Formula & Space group & Case & Functional & Remark & Result & experiment \\
\hline
triclinic Al2TaNbN4O2 & P1 & +2% biaxial strain in the (001) plane & PBE & - & distance from Al to its farthest first-shell neighbor 1.924 angstrom; lattice strain Δd/d_0 of the (001) planes -2.112 % & - \\
trigonal Mn2STe & P3m1 & at 1.5 GPa & PBE & - & cell parameter a 4.141 angstrom; c-axis length 6.942 angstrom; calculated density 4.341 g/cc; average distance from each atom to its closest neighbor 2.476 angstrom; average distance from the Mn site to its 4 nearest neighbors 2.571 angstrom & - \\
hcp Re & P63/mmc & - & PBEsol & - & D(E) averaged from about 0.2 eV below to about 0.2 eV above E_F 0.847 states/eV per atom; average v_F 5.542 10⁵ m/s; direction-averaged Drude plasma frequency 7.741 eV; unscreened plasma energy in the basal plane 7.123 eV; ħω_p,c 8.849 eV; ⟨ρλ⟩ (orientational average) 5.833 10⁻¹⁶ Ω m² & - \\
monoclinic SnSi2O6 & C2 & - & PBEsol & - & cell volume per atom 14 Å³ per atom & - \\
monoclinic NbMo3C2N2 & Pm & -0.8% biaxial strain in the (010) plane & optB88-vdW & - & calculated bandgap energy 0.0 eV & - \\
cubic Zr3TaC4 & Pm-3m & - & PBEsol & - & D(E) averaged from about 0.2 eV below to about 0.2 eV above E_F 0.206 states/eV per atom & - \\
hcp Au & P63/mmc & - & SevenNet-0 (machine-learned potential) & without LO-TO splitting & highest optical phonon frequency at Γ 110 cm^-1 & - \\
tetragonal Sc2YAlN4 & P4/mmm & - & HSE06 & - & calculated smallest direct gap 1.154 eV & - \\
ZnIn2S4 & Fd-3m & - & HSE06@PBE & - & calculated smallest direct gap 2.631 eV & ZnIn2S4 (hexagonal, P63mc): band gap 2.4 eV (powder, UV-vis diffuse reflectance) \\
orthorhombic CoNiF4 & Cmmm & +2.4% biaxial strain in the (001) plane & PBE & - & net magnetization 0.2 μ_B/atom & - \\
trigonal S (sulfur) & P3121 & - & PET-MAD-S 1.6+D3(BJ) (machine-learned potential) & - & elastic constant C44 7.91 GPa; isotropic Poisson ratio (VRH) 0.286 & S (amorphous, glassy): Poisson's ratio 0.379 (273 K) \\
NaBiHf2O6 & I-42m & - & HSE06@PBE & - & calculated smallest direct gap 3.673 eV & - \\
rhombohedral Y2Ru3Ni & R-3m & +2% biaxial strain in the (11-20) plane & PET-OMAD-S (machine-learned potential) & - & cell volume per atom 17 Å³ per atom & - \\
Sc4Al3N7 & R-3m & -1% biaxial strain in the (0001) plane & MACE-MPA-0+D3(BJ) (machine-learned potential) & - & cell volume per atom 10 Å³ per atom & - \\
rhombohedral MgZn4O5 & R-3m & +1.12% shear strain between [0001] and [11-20] & PBE & - & directional harmonic mean hole mass ⟨1/m_h*⟩⁻¹ 1.114 m0; E_strained − E_unstrained 0.227 meV/atom; σ_shear 0.637 GPa & - \\
orthorhombic CsPbClI2 & Pmmm & - & PBE & without LO-TO splitting & highest optical phonon frequency at Γ 91 cm^-1 & - \\
orthorhombic TiW & Cmmm & +3% uniaxial strain along [010] & EAM (force field) & - & cell volume per atom 17 Å³ per atom & - \\
BaLuV2O6 & Cmmm & - & r²SCAN & - & highest spin moment of any atom 1.410 Bohr magnetons & - \\
rhombohedral ScTaC2 & R-3m & +1.6% biaxial strain in the (0001) plane & PET-OMAD-S (machine-learned potential) & without LO-TO splitting & highest optical phonon frequency at Γ 704 cm^-1 & - \\
β-diniobium nitride & - & -3.6% biaxial strain in the (0001) plane, other dimensions held & WC & doubtful: the k-mesh, or the interpolation on it, may be too coarse & D(E) averaged from about 0.2 eV below to about 0.2 eV above E_F 0.340 states/eV per atom & - \\
tetragonal MnFe4 & I4/mmm & -1% biaxial strain in the (001) plane & WC & doubtful & D(E) averaged from about 0.2 eV below to about 0.2 eV above E_F 0.884 states/eV per atom; spin polarization ratio near the Fermi energy 10.90 %; highest spin moment of any atom 2.364 Bohr magnetons & - \\
hexagonal TiCu & P-6m2 & - & LDA & - & DOS(E_F) 1.107 states/eV per atom; average v_F 2.912 10⁵ m/s & - \\
hexagonal Ta2NbN3 & P-6 & - & PET-OMat-S (machine-learned potential) & - & E_form -1.1 eV/atom & - \\
trigonal InAlN2 & P3m1 & - & WC & doubtful: it includes the strain energy of another functional's geometry & E_form -0.6 eV/atom & - \\